Calculated properties

A (110) slab of Ti3Cu (P4/mmm) (film thickness 4.0 Å) was studied in SOGGA, where its computed band gap equals 0.0 eV. Within PBEsol, AgSnZnMnSe4 (C2) is found to have a computed band gap of 0.0 eV. A (010) slab of CsTlTeSe2 (C2/m) (film thickness 5.4 Å) was studied in HSE06, where its computed band gap equals 2.0 eV. A (100) film of Ca2Ir2In (about 10 Å thick (on the ordered crystal's own axes), with Ba for the outermost Ca) was studied in HSE06, where its computed band gap equals 0.0 eV. The (11-20) surface of PdPbF6 (R-3m) (7.3 Å film) was studied in HSE06, where its computed band gap equals 3.6 eV. A (100) film of CsVS3 (approximately 10 Å thick, indexed in the ordered unit cell, with Se on the outermost S sites) was studied in HSE06, where its computed band gap equals 0.8 eV. Within HSE06, a (110) slab of LaZnAl (C2/m) (film thickness 7.9 Å) is found to have a computed band gap of 0.0 eV. Within PBEsol, a (10-10) slab of Sc3FeIn3Ge2 (P-62m) (film thickness 6.1 Å) is found to have a computed band gap of 0.0 eV. Within r²SCAN, Y3ZnGa2 (P-3m1) is found to have a computed band gap of 0.0 eV. Within HSE06, a (11-20) slab of LaNiO3 (R-3c) (film thickness 5.4 Å) is found to have a computed band gap of 1.1 eV. When bulk LaNiO3 (R-3c) is measured, the band gap is 0 eV (a metal, no gap). ScRuPtSn (I-4m2) was studied in HISS, where its computed band gap equals 0.0 eV. A (010) slab of ScZnSn (Pnma) (film thickness 8.6 Å) was studied in HSE06, where its computed band gap equals 0.0 eV. Within PBEsol, a (010) slab of Ti6Ir5 (Cmmm) (film thickness 19.0 Å) is found to have a computed band gap of 0.0 eV. Within HSEsol, the (100) surface of CsPb2F5 (I4/mmm) (7.1 Å film) (remark: doubtful: the cell's symmetry or starting geometry may have kept it from a lower structure) is found to have a computed band gap of 3.4 eV. Within vdW-DF3-opt1, SnPbGeBr6 (P312) is found to have a computed band gap of 1.8 eV. Within TASK, a (010) slab of ordered In0.5Al0.5P0.5Sb0.5 (Cc) (film thickness 17.0 Å) is found to have a computed band gap of 1.7 eV. Within HSE06, a (110) slab of CaYAuSn (F-43m) (film thickness 12.9 Å) is found to have a computed band gap of 0.0 eV. Within HSE06, Pb2CN2BrCl (Cm) is found to have a computed band gap of 3.2 eV. Within HSEsol, a (101) slab of Lu2BiO2 (I4/mmm) (film thickness 3.6 Å) is found to have a computed band gap of 0.0 eV. As measured, bulk Lu2BiO2 (ThCr2Si2 type, I4/mmm) has a band gap of 0 eV (a metal, no gap). A (100) slab of YTaIr2Sb2 (Pmn21) (film thickness 11.2 Å) was studied in PBEsol, where its computed band gap equals 0.0 eV. Within PBEsol, TaPtSi (F-43m) is found to have a computed band gap of 0.0 eV. Within HSE06+D3, a sheet of SnPt2S2Se4 (C2/m) (1 ML) is found to have a computed band gap of 2.3 eV. Within r²SCAN, AuAsTe (Pnma) is found to have a computed band gap of 0.0 eV. Within HSE12, a (11-20) slab of InAl2BAs4 (R3m) (film thickness 3.9 Å) is found to have a computed band gap of 2.5 eV. Y2NiZn (Fm-3m) was studied in PBEsol, where its computed band gap equals 0.0 eV. A sheet of MoReSe4 (Pmmn) (1 layer) was studied in HSE06+D3(BJ), where its computed band gap equals 0.0 eV. Within HSE06, a (110) slab of Ba5Ga2Bi5 (C2/m) (film thickness 13.4 Å) is found to have a computed band gap of 0.0 eV. Within HSE06, Sr2FeMoO6 (I4/m) is found to have a computed band gap of 0.0 eV. In experiments on it, the band gap is 0 eV (tetragonal double perovskite, metallic, no gap). Within HISS, a (110) slab of TaNbCrFe (P4mm) (film thickness 4.3 Å) is found to have a computed band gap of 0.0 eV. A (100) slab of BaMg2AuZn (I4mm) (film thickness 6.7 Å) was studied in HSE06, where its computed band gap equals 0.0 eV. A (100) slab of AgTlI2 (I4/mcm) (film thickness 12.3 Å) was studied in r²SCAN, where its computed band gap equals 1.8 eV. Within HISS, the (100) surface of CaCu9Cd2 (P4/mbm) (12.4 Å film) is found to have a computed band gap of 0.0 eV.